Calculated properties

Task: estimate the r2SCAN+D3(BJ)-ATM result for LiNbO3-type ZnTiO3 (space group R3c) (-4.5% uniaxial strain along [0001]).
Answer: strain energy per atom 14.29 meV per atom and longitudinal stress in uniaxial tension (+) or compression (−) -9.948 GPa

Task: estimate the SevenNet-0 (machine-learned potential) result for Ag$_3$InGa$_2$Te$_6$ (space group C2).
Answer: average volume per atom 32.9 Å^3/atom

In the lab, CsI3 (Pnma) shows a volume of 47.45 Å³/atom (diffraction).
Task: estimate the PBEsol result for caesium triiodide (CsI$_3$) (space group R-3m).
Answer: average volume per atom 45.2 Å^3/atom

Measurements on unstrained CdO (phase not stated) find a smallest direct gap of 2.28 eV (100 K, thermoreflectance).
Task: estimate the PBE0 result for wurtzite cadmium monoxide (uniaxial [1-100] strain of +1%).
Answer: calculated minimum direct energy gap 1.756 eV